First-principles data

Pb5S2Se2Te [C2/m] was studied in DFT (PBEsol), where its theoretical band gap Eg equals 0.3 eV.
SrAuSn3 [I4mm] was studied in DFT (PBEsol), where its formation energy per atom equals -0.5 eV atom⁻¹.
Within SevenNet-l3i5 (machine-learned potential), rhombohedral KPrS2 [R-3m, no. 166] ((0001)-plane biaxial strain: -1.6%) is found to have an elastic strain energy of 4.029 meV per atom and a mean in-plane normal stress in the tension-positive convention of -1.431 GPa.
tetragonal Mn2Cu9Sb [P4/mmm, no. 123] was studied in DFT (PBEsol), where its DOS within ~0.4 eV of EF equals 0.531 states/eV per atom, its spin polarization near EF equals -45.03 % and its maximum local spin moment equals 3.649 μ_B.
hexagonal SrTa4O11 [P6322, no. 182] (P = 12 GPa) was studied in HSE06 hybrid DFT, where its volume strain εV equals -5.756 %.
Within DFT-LDA, Sn2Ge11Si [R3m] (remark: doubtful) is found to have a DOS within ~0.4 eV of EF of 0.124 states/eV per atom.
Within MACE-MPA-0 (machine-learned potential), tetragonal NbCrPt6 [P4/mmm, no. 123] is found to have a bulk modulus B0 of 242 GPa.
Within r2SCAN meta-GGA, orthorhombic HgZn4S3Se2 [Imm2, no. 44] is found to have a G_VRH of 27.03 GPa, a polycrystalline Young's modulus (Hill) of 71.71 GPa, a Poisson's ratio (Hill) of 0.327, an isotropic aggregate VP of 4.404 km/s and an aggregate shear-wave velocity VS of 2.235 km/s.
Within rev-vdW-DF2, orthorhombic LaSeCl [Pmmn, no. 59] is found to have a hole effective mass (harmonic mean over directions) of 0.668 m_0.
Within DFT (PBEsol), orthorhombic Sn2GeSi5 [Imm2, no. 44] is found to have an atomic volume of 24 Å³/atom.
When C4H3BrN2 (P21/c) is measured, a = 6.137 Å (single crystal, 193 K, single-crystal X-ray diffraction, on the paper's own axes). monoclinic C4H3BrN2 [P21/c, no. 14] was studied in r²SCAN+D3(BJ), where its unit cell dimension a equals 6.089 Å, its lattice parameter b equals 12.61 Å, its c lattice constant equals 7.144 Å, its ρ equals 2.167 g/cm³, its average nearest-neighbour interatomic distance equals 1.245 Å and its conventional unit cell angle β equals 117.4 °.
rhombohedral Ti2Co3Ir [R-3m, no. 166] ([11-20], [0001] shear strain component = +2.25%) was studied in PET-OMAD-S (machine-learned potential), where its elastic strain energy equals 2.397 meV per atom and its shearing stress (τ) equals 2.682 GPa.
Sn3SeTe2 [Immm] was studied in DFT (PBEsol), where its formation energy per atom equals -0.3 eV atom⁻¹.
Within HSE06 hybrid DFT, monoclinic Rh6Pt [C2/m, no. 12] ([010] axis strained by +1.6%, remaining dimensions unchanged) is found to have a theoretical band gap Eg of 0.0 eV.
Within r2SCAN meta-GGA, hexagonal Fe6AlGaSi4 [P6/mmm, no. 191] is found to have an atomic volume of 13 Å³/atom.
rhombohedral BaTl2MoWO8 [R3m, no. 160] was studied in HSE06 hybrid DFT, where its formation energy per atom equals -2.1 eV atom⁻¹.
Within WC, cubic TaPtSi [F-43m, no. 216] is found to have a theoretical band gap Eg of 0.0 eV.
Within r2SCAN meta-GGA, orthorhombic La2CuSn6 [Amm2, no. 38] (+3% biaxial strain in (001), no Poisson relaxation) is found to have a DOS within ~0.2 eV of EF of 0.298 states/eV per atom, an elastic strain energy of 19.50 meV per atom and a mean in-plane normal stress in the tension-positive convention of 3.713 GPa.
Within DFT (PBEsol), trigonal Sc3As2Te [P-3m1, no. 164] is found to have a formation energy per atom of -1.4 eV atom⁻¹.
triclinic ZrTa3Pt2Ge4 [P1, no. 1] (ordered P1 structure with 50% unlike-atom pairs) was studied in HSE06 hybrid DFT, where its DOS within ~0.4 eV of EF equals 0.326 states/eV per atom.
tetragonal Mg4Pt3Al [P4/mmm, no. 123] was studied in r2SCAN meta-GGA, where its atomic volume equals 16 Å³/atom.
monoclinic NbOBr2I [C2, no. 5] was studied in MACE-MPA-0+D3(BJ) (machine-learned potential) (remark: without LO-TO splitting), where its highest-frequency Γ mode without LO–TO splitting equals 596 1/cm.
Within r2SCAN meta-GGA, tetragonal Ta2Ni2Al [P4/mbm, no. 127] is found to have a ρ of 11.66 g/cm³, an average nearest-neighbour interatomic distance of 2.468 Å, a unit cell dimension a of 6.621 Å, a c lattice constant of 3.289 Å and a mean distance between the nickel site and the 9 closest atoms of 2.553 Å.
cubic Mn3Ge [Pm-3m, no. 221] (+3% uniaxial strain parallel to [001]) was studied in WC, where its orbital moment of the most magnetic element equals 0.021 μ_B, its elastic strain energy equals 2.816 meV per atom and its uniaxial stress σ (positive in tension) equals 2.976 GPa.